With r²SCANh, we obtain for BaMg3GeN4 (Cm) (remark: without LO-TO splitting) a highest-frequency Γ mode without LO–TO splitting of 754 cm-1.
Calculations on cubic Y<sub>3</sub>In<sub>5</sub>O<sub>12</sub> (Ia-3d, no. 230) with r²SCANh (remark: without LO-TO splitting) yield a highest-frequency Γ mode without LO–TO splitting of 701 cm-1.
With HSE06, we obtain for monoclinic Sr<sub>2</sub>SiS<sub>4</sub> (P2<sub>1</sub>/m, no. 11) (remark: without LO-TO splitting) a highest-frequency Γ mode without LO–TO splitting of 554 cm-1.
With HSE06, we obtain for InSI (I41/a) (remark: without LO-TO splitting) a highest-frequency Γ mode without LO–TO splitting of 321 cm-1.
With r²SCAN+rVV10, we obtain for Ag2ZnSiS4 (Pc) (remark: without LO-TO splitting) a highest-frequency Γ mode without LO–TO splitting of 521 cm-1.
With r²SCAN0, we obtain for cubic CsAlO<sub>2</sub> (cesium aluminate) (Fd-3m, no. 227) (remark: without LO-TO splitting) a highest-frequency Γ mode without LO–TO splitting of 927 cm-1.
Calculations on monoclinic SiS<sub>2</sub> (silicon disulfide) (P2<sub>1</sub>/c, no. 14) with r²SCAN+rVV10 (remark: without LO-TO splitting) yield a highest-frequency Γ mode without LO–TO splitting of 603 cm-1. Experimentally, SiS2 (bulk chain structure of edge-sharing tetrahedra, Ibam) has a highest zone-centre phonon of 630 cm⁻¹ (Raman).
Calculations on Ca2FeNbO6 (P21/c) with r2SCAN (remark: without LO-TO splitting) yield a highest-frequency Γ mode without LO–TO splitting of 784 cm-1.
Calculations on orthorhombic Gd<sub>3</sub>CuO<sub>6</sub> (Amm2, no. 38) with r²SCAN+U (remark: without LO-TO splitting) yield a highest-frequency Γ mode without LO–TO splitting of 640 cm-1.
With r²SCAN+U, we obtain for Zn2VO4 (Imma) (remark: without LO-TO splitting) a highest-frequency Γ mode without LO–TO splitting of 692 cm-1.
Calculations on cubic CsBaCoF<sub>6</sub> (F-43m, no. 216) with r²SCAN+U (remark: without LO-TO splitting) yield a highest-frequency Γ mode without LO–TO splitting of 566 cm-1.
With HSE06, we obtain for tetragonal BaDy<sub>2</sub>S<sub>4</sub> (I4<sub>1</sub>/amd, no. 141) (remark: without LO-TO splitting) a highest-frequency Γ mode without LO–TO splitting of 310 cm-1.
Calculations on baddeleyite-type tantalum oxynitride with HSE06 (remark: without LO-TO splitting) yield a highest-frequency Γ mode without LO–TO splitting of 857 cm-1. When TaON (P21/c) is measured, the highest zone-centre phonon is 835 cm⁻¹ (powder, Raman at ambient conditions).
Calculations on rhombohedral ordered Ba<sub>0.2</sub>Sr<sub>0.8</sub>O (R-3m, no. 166) with r²SCANh (remark: without LO-TO splitting) yield a highest-frequency Γ mode without LO–TO splitting of 458 cm-1.
With r²SCANh, we obtain for calcite-type InBO3 (R-3c) (remark: without LO-TO splitting) a highest-frequency Γ mode without LO–TO splitting of 1256 cm-1.
With r²SCAN+rVV10, we obtain for orthorhombic Mg<sub>2</sub>CdS<sub>3</sub> (Fdd2, no. 43) (remark: without LO-TO splitting) a highest-frequency Γ mode without LO–TO splitting of 388 cm-1.